Computed values

In the lab, Li (Fm-3m) shows a volume of 21.35 Å³/atom (diffraction). AM05 predicts that face-centered cubic Li has an average volume per atom of 20.1 A^3/atom.